OFR2 gives platinum nickel silicide (PtNi2Si4) (R-3m) (at 3 GPa) a density of states within about 0.2 eV of the Fermi level of 0.266 states/eV per atom.
DFT-PBEsol gives Y4Te3S4 (C2/m) (+1.2% shear strain between [100] and [010]) an energy relative to the unstrained cell of 0.311 meV/atom and a shear stress of 0.311 GPa.
DFT-HSE06 predicts that Co2CdGe2 (C2/m) has a density of states within about 0.4 eV of the Fermi level of 0.497 states/eV per atom.
DFT-HSE06 predicts that tantalum aluminum gallium germanide (Ta8AlGaGe2) (P422) has a longitudinal speed of sound in a polycrystal of 5.213 km/s, a transverse speed of sound in a polycrystal of 3.002 km/s and an elastic Debye temperature of 387.7 K.
DFT-r2SCAN gives HfPtRhIn (F-43m) a density of 14.23 g/cm³, a mean distance to the nearest neighbour of 2.819 Å, a lattice constant a of 6.511 Å and a mean distance from the Pt site to its 8 nearest neighbours of 2.819 Å.
DFT-r2SCAN predicts that ordered Ga0.5Al0.5As (Pmm2) has a density of 4.485 g/cm³, a mean distance to the nearest neighbour of 2.454 Å, a lattice constant a of 4.013 Å, a lattice constant b of 12.04 Å, a lattice constant c of 5.667 Å and a mean distance from the As site to its 4 nearest neighbours of 2.456 Å.
TASK predicts that cesium potassium calcium phosphide (CsKCa2P2) (P4mm) has a mean electron mass of 0.93 electron masses.
DFT-r2SCAN gives YRuZn intermetallic (P-6m2) an energy of formation of -0.29 eV per atom.
PET-OMAD-S (machine-learned potential) predicts that TiZnRhGa intermetallic (I-4m2) has a volume of 14.1 Å³ per atom.
EAM (force field) predicts that Co3NiAl8 intermetallic (Pm-3m) has a shear modulus (Hill average) of 41.81 GPa, a Young's modulus (Hill average) of 111.9 GPa, a highest zone-centre vibration of the computed cell of 355.0 cm⁻¹, an energy of mixing from CoAl2 and NiAl2 in the Fm-3m structure of -1.938 meV/atom, a Poisson's ratio (Hill average) of 0.339 and a longitudinal speed of sound in a polycrystal of 6.388 km/s.
DFT-HSE06 predicts that lanthanum bismuth aluminum oxide (LaBiAl2O6) (Imm2) (-3% uniaxial strain along [100]) has a calculated band gap of 4.74 eV.
GFN1-xTB (tight binding) gives Sn3Si7 (I-4m2) a volume of 24.9 Å³ per atom.
DFT-PBEsol predicts that CaMg3Si2 (Pn-3m) has a shear modulus (Hill average) of 32.27 GPa, a Young's modulus (Hill average) of 79.50 GPa, a highest zone-centre vibration of the computed cell of 325.6 cm⁻¹, an energy of mixing from Mg2Si and Ca2Si in the Fm-3m structure of 54.59 meV/atom, a Poisson's ratio (Hill average) of 0.232 and a longitudinal speed of sound in a polycrystal of 6.811 km/s.
LMBJ gives ZnCdGa4O8 (F-43m) a mean electron mass of 0.35 electron masses.
PET-MAD-S 1.6 (machine-learned potential) gives Ti4Pt intermetallic (R-3m) (remark: without LO-TO splitting) a top optical phonon of 262 cm⁻¹.
M06-SX predicts that IrCuAl6 (P4/mmm) has a calculated band gap of 0.00 eV.
BLYP gives Sc3CoIn2 intermetallic (P4/mmm) a volume of 21.1 Å³ per atom.
r²SCAN+D3(BJ)-ATM gives Bi4TeSO12 (C222) (remark: doubtful: the cell and its end members may not have kept one structure) an energy of mixing from Bi2TeO6 and Bi2SO6 in the Ccce structure of 25.44 meV/atom.
DFT-r2SCAN predicts that Cs2Na2PoTe (Imma) has an energy of formation of -1.17 eV per atom.
DFT-PBEsol gives Pt4NbV3 (I4/mmm) a calculated band gap of 0.00 eV.
DFT-HSE06 gives lutetium silver oxide (LuAgO) (P4/nmm) (remark: without LO-TO splitting) a top optical phonon of 564 cm⁻¹.
r²SCAN+SOC predicts that Sc3Ir3Rh3AlGa2 (Imm2) has a density of states within about 0.4 eV of the Fermi level of 0.218 states/eV per atom and an energy of mixing from ScIrRhGa and ScIrRhAl in the F-43m structure of -0.923 meV/atom.
DFT-PBEsol predicts that Ti6Nb3NiPd2 intermetallic (Cmmm) (+2.25% shear strain between [100] and [001]) has a lowest optical phonon at the zone centre (negative if imaginary) of 82.10 cm⁻¹.
SevenNet-0 (machine-learned potential) predicts that cadmium lead selenide (CdPbSe2) (P4/mmm) has an energy of formation of -0.49 eV per atom.
PET-MAD-S 1.6 (machine-learned potential) gives Nb2PdPt5 (C222) a volume of 15.6 Å³ per atom.
DFT-PBEsol gives magnesium platinum zinc antimonide (MgPt4ZnSb) (P4/mmm) a resistivity at 300 K of 5.9 μΩ cm.
DSH predicts that ZrO2 (zirconium dioxide) (Pca2_1) has a calculated smallest direct gap of 6.626 eV. In the lab, ZrO2 (monoclinic, P21/c) shows a smallest direct gap of 5.3 eV (electron energy loss spectroscopy).
HISS gives Ni2B (dinickel boride) (I4/mcm) (+1.2% uniaxial strain along [001]) a volume of 8.4 Å³ per atom. When unstrained Ni2B (I4/mcm) is measured, the volume is 8.82 Å³/atom (diffraction).
MS-PBEl gives TaV2Ga (P4/mmm) an energy of formation of -0.19 eV per atom.
r²SCAN+D3(BJ) gives Bi2Se2IBr (Pm) (+0.8% uniaxial strain along [001]) an energy relative to the unstrained cell of 0.217 meV/atom and a uniaxial stress, positive in tension of 0.256 GPa.
DFT-HSE06 predicts that RhAl2 (Cmcm) has a volume of 13.9 Å³ per atom.
DFT-r2SCAN gives MoSi5Sn6 (P3m1) (remark: doubtful: two programs disagree under PBEsol) a net moment of 0.17 μB per atom.